CaTeF6 (space group C2/m) by HSE06 -> calculated band gap 5.7 eV
NbVBr6 (space group Fm-3m) by MS0 -> formation energy -0.9 eV/atom
Sn2Cr3S8 (space group C2/m) by MACE-MPA-0 (machine-learned potential) -> volume 21 Å³/atom
ZrPo (space group P63/mmc), +1.5% uniaxial strain along [1-100] by r2SCAN -> density of states within about 0.2 eV of the Fermi level 0.349 states/eV per atom, energy relative to the unstrained cell 1.350 meV/atom, uniaxial stress, positive in tension 1.105 GPa
Pb2SnSeTe2 (space group Immm) by PBEsol -> volume 31 Å³/atom
Nb3VSe10 (space group Pm), +2% biaxial strain in the (001) plane by HSE03 -> calculated band gap 0.3 eV
Rb2ScRuO6 (space group Fm-3m) by PBEsol -> Poisson's ratio (Hill average) 0.253, longitudinal speed of sound in a polycrystal 6.851 km/s, transverse speed of sound in a polycrystal 3.942 km/s, elastic Debye temperature 556.0 K
ordered MgGe0.5Si0.5O3 (space group Cc) by MACE-MPA-0 (machine-learned potential) -> volume 11 Å³/atom
Ru2FeNiAl4 (space group P4mm) by HSE06 -> largest spin moment on one atom 2.658 μB
Sn2PtS6 (space group C2/m), under an applied pressure of 6 GPa by r2SCAN+rVV10 -> calculated band gap 1.1 eV
ZnTl3AsSe4 (space group P1), using the ZnIn3AsSe4 cell parameters by r2SCAN -> calculated band gap 0.3 eV
La2GeBr2 (space group P-3m1) by evGW0@r2SCAN -> calculated band gap 0.7 eV
Sr4PbS5 (space group I4/m) by r2SCAN -> volume 27 Å³/atom
Cu2ZnSi2 (space group C2/m), under biaxial strain of -2% in the (001) plane by HSEsol (remark: doubtful) -> energy relative to the unstrained cell 7.206 meV/atom
Hf4Ir3Au (space group Pm) by SevenNet-l3i5 (machine-learned potential) -> volume 19 Å³/atom
Na2AuGaF6 (space group C2/m), under biaxial strain of +1% in the (100) plane by HSE06+BSE -> binding energy of the lowest direct exciton 3.185 eV
Sn6NO (space group R-3) by PBEsol (remark: without LO-TO splitting) -> highest zone-center phonon frequency 187 cm-1
TiMoCN (space group P4/mmm), using the TiZrCN cell parameters by PET-OMAD-S (machine-learned potential) (remark: without LO-TO splitting) -> highest zone-center phonon frequency 491 cm-1
RbCaSbCl6 (space group P312) by PBEsol -> volume 33 Å³/atom
BaHfAsPO8 (space group Cm), under biaxial strain of +1.6% in the (100) plane by HSE06 -> mean electron effective mass 0.64 m_e
C28H32CdO9 (space group C2) by HSE06+D3 -> lattice constant a 29.79 Å, lattice constant b 5.670 Å, lattice constant c 7.670 Å, density 1.607 g/cm³, mean distance to the nearest neighbour 1.146 Å, β of the conventional cell 94.64 °; vs measured: a = 28.998, b = 5.76, c = 8.162 Å (295 K, X-ray diffraction, on the paper's own axes)
NiGe2 (space group Cmce), under biaxial strain of +2% in the (010) plane by r2SCAN (remark: doubtful) -> energy relative to the unstrained cell 8.251 meV/atom
PtCu2Al (space group P4/mmm) by PBEsol -> formation energy -0.5 eV/atom
Rh5Cu4 (space group I4/mmm) by MACE-MPA-0 (machine-learned potential) -> volume 13 Å³/atom